Computed values

Q: What does rVV10 give for C10H4N2S2 in P-1 (+1% biaxial strain in the (010) plane)?
A: The atomic volume is 12.5 Å3/atom.
In the lab, unstrained C10H4N2S2 (P-1) shows a volume of 12.78 Å³/atom (173 K, diffraction).

Q: What does r²SCAN+rVV10 give for PdTeO3 in No. 11 (under biaxial strain of +1% in the (001) plane)?
A: The longest Te–neighbour distance in the first coordination sphere is 1.961 Å and the strain component in the direction normal to (001) is -0.859 %.

Q: What does optPBE-vdW give for Sr3Ag2Zn2P4 in P-3m1?
A: The density of states N(E) averaged over approximately E_F ± 0.4 eV is 0.076 states/eV per atom.

Q: What does PBEsol give for TiCaP2O8 in No. 12 (under biaxial strain of +2.4% in the (100) plane)?
A: The onset of the high-absorption region (α ≥ 10/μm) is 3.085 eV, the power reflection coefficient at 589 nm is 13.32 %, the real refractive index (589 nm) is 2.150, the extinction coefficient k at 589 nm is 0.000, the real refractive index (193 nm) is 1.880 and the extinction coefficient k at 193 nm is 0.384.

Q: What does MS0 give for Al2GaIn3As5P in No. 8?
A: The onset of the high-absorption region (α ≥ 10/μm) is 2.200 eV, the power reflection coefficient at 589 nm is 34.28 %, the real refractive index (589 nm) is 3.785, the extinction coefficient k at 589 nm is 0.374, the real refractive index (193 nm) is 1.343 and the extinction coefficient k at 193 nm is 2.667.

Q: What does EAM (force field) give for Al3CuTi2 in No. 194 (remark: doubtful: it relaxed to a cell whose proportions differ from the given one's by over 8%)?
A: The atomic volume is 16.1 Å3/atom.

Q: What does r2SCAN give for Y6As2Sb3Bi in No. 12?
A: The ΔE_f is -1.48 eV atom⁻¹.

Task: estimate the AM05 result for BiNi2F9 in P321.
Answer: density of states N(E) averaged over approximately E_F ± 0.4 eV 0.314 states/eV per atom, spin polarization P close to the Fermi level 24.15 % and maximum local spin moment 0.790 Bohr magnetons

Q: What does BEEF-vdW give for C6N6O3 in P21 (remark: doubtful)?
A: The hole conductivity effective mass (directional harmonic mean) is 5.694 m₀.

Task: estimate the SevenNet-0 (machine-learned potential) result for TiCoPtAl in I-4m2.
Answer: G_VRH 46.48 GPa, isotropic Young's modulus in the Voigt–Reuss–Hill (VRH) scheme 128.5 GPa, second-order elastic constant C11 240.0 GPa, second-order elastic constant C12 132.5 GPa, second-order elastic constant C13 167.8 GPa and second-order elastic constant C33 216.7 GPa

Task: estimate the HSE06 result for Ga4BP5 in No. 160.
Answer: ΔE_f -0.35 eV atom⁻¹

Task: estimate the HSE06+D3 result for C10H8N2S2 in No. 14 (under an applied pressure of 1 GPa).
Answer: cell length a 8.098 Å, cell length b 6.391 Å, c-axis length 9.368 Å, density 1.636 g/cc, mean nearest-neighbor separation 1.235 Å and distance from sulfur to the closest atom in its first coordination shell 1.717 Å

Q: What does r2SCAN give for CaSc2CSn in No. 123?
A: The atomic volume is 20.5 Å3/atom.

Task: estimate the MGGAC result for EuOBr in No. 129.
Answer: net magnetization 2.00 μ_B/atom

Q: What does OFR2 give for NiLaO2 in No. 123 (under an applied pressure of 5 GPa)?
A: The net magnetization is 0.17 μ_B/atom.

Task: estimate the rev-vdW-DF2 result for Bi3SbSe2Te4 in No. 6 (under biaxial strain of -1% in the (010) plane) (remark: doubtful: the gap is so narrow that the bands may be crossed or inverted).
Answer: computed E_gap 0.07 eV

Q: What does PBEsol give for SnY2N in No. 194?
A: The lowest optical-branch frequency at the BZ center (negative for an imaginary mode) is 58.25 1/cm.

Task: estimate the vdW-DF-C09 result for Pb4Ge7C5 in No. 6 (remark: doubtful: it includes the strain energy of another functional's geometry).
Answer: ΔE_f 0.65 eV atom⁻¹

Task: estimate the MACE-MPA-0 (machine-learned potential) result for InAlIr2 in No. 164 (remark: without LO-TO splitting).
Answer: highest phonon wavenumber at q = 0 (without LO–TO splitting) 365 1/cm

Task: estimate the r2SCAN result for YLiO2 in No. 129.
Answer: computed E_gap 1.94 eV

Q: What does r2SCAN give for VMnO4 in No. 65?
A: The density is 4.922 g/cc, the mean nearest-neighbor separation is 1.903 Å, the cell length a is 6.277 Å, the cell length b is 6.326 Å, the c-axis length is 2.886 Å and the mean Mn-site bond distance (CN = 6) is 1.907 Å.

Task: estimate the optB88-vdW result for Zr6GeSi in P-6m2.
Answer: computed E_gap 0.00 eV

Q: What does PBEsol give for ZnHg5Se3Te3 in No. 156?
A: The ΔE_f is -0.20 eV atom⁻¹.

Q: What does r2SCAN give for Bi3NiCo2La9 in No. 164 (uniaxially strained by -1.2% along [1-100])?
A: The atomic volume is 30.5 Å3/atom.

Task: estimate the GAM result for Ga2Ru4MnMg in No. 123 (under an applied pressure of 7.5 GPa).
Answer: net magnetization 0.17 μ_B/atom

Task: estimate the mBEEF result for CuSiO3 in No. 51 (under biaxial strain of -0.8% in the (001) plane) (remark: not the ground state).
Answer: net magnetization 0.20 μ_B/atom

Q: What does r2SCAN give for CsKMoBr6 in F-43m (on the lattice of CsKUBr6)?
A: The net magnetization is 0.22 μ_B/atom.

Q: What does PBEsol give for Zn6AgV in No. 123?
A: The density of states N(E) averaged over approximately E_F ± 0.2 eV is 0.453 states/eV per atom.

Q: What does rSCAN give for Nb5Mn in P4/mmm?
A: The density of states N(E) averaged over approximately E_F ± 0.2 eV is 0.923 states/eV per atom.

Q: What does r2SCAN give for In3MgRh in No. 221?
A: The atomic volume is 26.8 Å3/atom.

Q: What does PBEsol give for WCuS4 in No. 13 (under an applied pressure of 4 GPa)?
A: The atomic volume is 15.8 Å3/atom.

Task: estimate the r²SCAN+rVV10 result for Al2Ni2AgCu in No. 38.
Answer: density of states N(E) averaged over approximately E_F ± 0.2 eV 0.436 states/eV per atom